Calculated properties

formula	space group	system	theory	remark	atomic volume [Å³/atom]	observed
Ca₂Co₃Au	#166	ε_biax = -2% in the (101̄0) plane	HISS	doubtful: this method may have relaxed the cell to another structure than the given one	19.1	-
NaScO₂	#141	-	PET-OMat-S (machine-learned potential)	-	11.6	NaScO2 (R-3m): volume 11.77 Å³/atom (diffraction)
RhNiCuIn	#216	-	DFT-PBEsol	-	13.7	-
ZnV₂Te₄	#12	-	DFT-PBEsol	-	23.4	-